{"compound": "ordered TiPtGe₀.₅Si₀.₅", "space_group": "No. 160", "system": "+1% biaxial strain in the (11-20) plane", "method": "PET-MAD-S 1.6+D3(BJ) (machine-learned potential)", "volume per atom [Å3/atom]": 17.1}
{"compound": "InGa₅N₆", "space_group": "No. 8", "method": "PET-MAD-S 1.6 (machine-learned potential)", "volume per atom [Å3/atom]": 12.0}
{"compound": "Sr₂ZrSnO₆", "space_group": "No. 123", "method": "LDA", "volume per atom [Å3/atom]": 13.4}
{"compound": "MnAl₆", "space_group": "No. 63", "system": "+1.5% biaxial strain in the (001) plane", "method": "PBE", "volume per atom [Å3/atom]": 15.6}
{"compound": "TaMoCo₃Ni₃", "space_group": "No. 6", "method": "PBE", "volume per atom [Å3/atom]": 11.9}
{"compound": "HfRhGe", "space_group": "No. 189", "system": "-2% uniaxial strain along [0001]", "method": "MACE-MPA-0 (machine-learned potential)", "volume per atom [Å3/atom]": 16.5}
{"compound": "zinc-blende InP", "space_group": "No. 216", "system": "-1% biaxial strain in the (001) plane", "method": "CHGNet 0.3.0 (machine-learned potential)", "volume per atom [Å3/atom]": 26.2, "lab value": "unstrained InP (F-43m): volume = 25.41 Å³/atom (diffraction)"}
{"compound": "Rb₄HCl₃", "space_group": "No. 123", "method": "PBEsol+D3", "volume per atom [Å3/atom]": 33.7}